First-principles data

We ran PET-OMAD-S (machine-learned potential) on Al2B5N4P3 (Imm2) and found that its enthalpy of formation is -0.43 eV atom⁻¹. We ran DFT (r2SCAN) on Ag3GeF7 (R3m) (at the lattice parameters of Ag3TiF7) and found that its optical reflectance for 589 nm light is 8.691 %, its refractive index at a wavelength of 589 nm is 1.829, its extinction coefficient k at 589 nm is 0.094, its refractive index at a wavelength of 193 nm is 1.691 and its extinction coefficient k at 193 nm is 0.258. We ran DFT (r2SCAN) on CaY2GaO (P4/mmm) and found that its length of lattice vector a is 4.714 Å, its c-axis lattice parameter is 4.671 Å, its D_calc is 4.858 g/cm3 and its average nearest-neighbor distance ⟨dNN⟩ is 2.540 Å. We ran r²SCAN+SOC on Rb3K2AuSb2 (R-3m) and found that its hole effective mass mh* harmonically averaged over directions is 0.830 mₑ. We ran M11-L on Zr3Bi2As (Cmcm) and found that its average DOS within approximately ±0.4 eV of the Fermi level is 0.498 states/eV per atom. We ran DFT (r2SCAN) on TiAuZn2 (P4/mmm) and found that its average volume per atom is 15.6 Å^3/atom. When CaCd2P2 (P-3m1) is calculated with DFT-PBEsol, the length of lattice vector a is 4.252 Å, the c-axis lattice parameter is 6.930 Å, the D_calc is 5.002 g/cm3, the average nearest-neighbor distance ⟨dNN⟩ is 2.672 Å, the shortest bond length from Cd to its first coordination sphere is 2.600 Å and the largest Cd–ligand distance in the first coordination shell is 3.113 Å. Measurements on it find a = 4.277, c = 7.031 Å (diffraction) and a density of 4.87 g/cm³ (CaAl2Si2 type, X-ray density, X-ray diffraction). We ran r²SCAN+rVV10 on Ga2SeTe2 (R-3m) (remark: doubtful: it relaxed to a cell whose proportions differ from the given one's by over 8%; without LO-TO splitting) and found that its highest phonon wavenumber at q = 0 (without LO–TO splitting) is 175 cm⁻¹. We ran HSE06+D3 on C4O2Se4 (P21/c) (under biaxial strain of +0.75% in the (010) plane) and found that its length of lattice vector a is 4.226 Å, its cell parameter along the b axis is 12.15 Å, its c-axis lattice parameter is 8.085 Å, its D_calc is 3.184 g/cm3, its average nearest-neighbor distance ⟨dNN⟩ is 1.500 Å and its shortest bond length from O to its first coordination sphere is 1.201 Å. We ran r²SCAN+D3(BJ) on C18H16N2O4 (P-1) (-2% biaxial strain in the (100) plane) and found that its energy difference ΔE with respect to the unstrained lattice is 0.397 meV per atom and its mean biaxial stress (tension positive) is -0.388 GPa. We ran hybrid DFT (HSE06) on Co2NiGe (P4/mmm) and found that its average DOS within approximately ±0.2 eV of the Fermi level is 0.287 states/eV per atom, its spin polarisation of the electronic states near the Fermi level is -12.11 % and its largest atomic spin magnetic moment is 2.226 μB. When HfNbCrN3 (C2) is calculated with DFT (r2SCAN), the calculated VBM–CBM gap is 0.00 eV. We ran PBEsol+D3(BJ) on Na8SF6 (R-3) and found that its calculated VBM–CBM gap is 2.96 eV. We ran rev-vdW-DF2 on Ga2AlN2P (P63mc) (-4.5% [1-100] uniaxial strain) and found that its average volume per atom is 13.9 Å^3/atom. We ran AM05 on PtNiCu2Al6 (P3m1) and found that its average DOS within approximately ±0.2 eV of the Fermi level is 0.196 states/eV per atom. When KAcFeH6 (P3m1) is calculated with DFT (r2SCAN), the average volume per atom is 11.4 Å^3/atom. When CdLaAu2Zn2 (P-3m1) is calculated with SevenNet-l3i5 (machine-learned potential), the frequency of the lowest Γ-point optical mode (negative values denote imaginary frequencies) is 35.81 cm⁻¹. We ran DFT (r2SCAN) on MoIr2Co (Ama2) and found that its average DOS within approximately ±0.2 eV of the Fermi level is 0.535 states/eV per atom, its spin polarisation of the electronic states near the Fermi level is 3.01 % and its largest atomic spin magnetic moment is 1.570 μB. When FeCoAl2 (P4/mmm) is calculated with PBEsol+DMFT, the calculated VBM–CBM gap is 0.00 eV. When Ta2O5 (C2/m) (+1.2% [100] uniaxial strain) is calculated with SevenNet-l3i5 (machine-learned potential), the energy difference ΔE with respect to the unstrained lattice is 0.279 meV per atom and the applied uniaxial stress (σ > 0 for tension) is 0.417 GPa. When TiVS2 (P-31m) is calculated with DFT-PBEsol, the average volume per atom is 13.5 Å^3/atom. We ran EAM (force field) on Fe2Pt (P-3m1) and found that its average volume per atom is 11.8 Å^3/atom. When Cd4ZnS4Te (Imm2) is calculated with DFT-PBEsol (remark: without LO-TO splitting), the highest phonon wavenumber at q = 0 (without LO–TO splitting) is 284 cm⁻¹. When CdSnBi2 (P4/mmm) is calculated with PET-OMat-S (machine-learned potential), the B0 is 48 GPa. When RhAg2Cu2Al5 (Cm) is calculated with PBEsol+DMFT, the largest lasting magnetic moment of any d shell in the paramagnetic regime is 0.000 μB, the largest equal-time local magnetic moment of any d shell is 1.074 μB and the mass enhancement m*/m is 1.012. We ran DFT-PBEsol on CoAlNO (Pmc21) (remark: not the ground state) and found that its magnetic moment is 0.73 μB/atom. When Na4CdAs2 (R-3m) is calculated with hybrid DFT (HSE06), the length of lattice vector a is 5.134 Å, the c-axis lattice parameter is 26.39 Å, the D_calc is 2.930 g/cm3, the average nearest-neighbor distance ⟨dNN⟩ is 2.778 Å, the shortest bond length from As to its first coordination sphere is 2.490 Å and the largest As–ligand distance in the first coordination shell is 2.490 Å. We ran DFT-PBEsol on ordered Ta3Ga0.5Al0.5 (P-6m2) and found that its average DOS within approximately ±0.2 eV of the Fermi level is 1.346 states/eV per atom. When LiBGeO4 (I-4) (+1% biaxial strain in the (110) plane, other dimensions held) is calculated with DFT-PBEsol, the calculated VBM–CBM gap is 4.55 eV. When anatase-type SnO2 is calculated with rSCAN, the ΔE (vs. Pbca phase) is 23.67 meV per atom. When ordered Mg0.5Hg0.25Zn0.25S (R3m) is calculated with MACE-MPA-0 (machine-learned potential), the frequency of the lowest Γ-point optical mode (negative values denote imaginary frequencies) is 35.38 cm⁻¹. We ran r²SCAN+rVV10 on VSn2PtS8 (P2/m) and found that its average volume per atom is 20.7 Å^3/atom.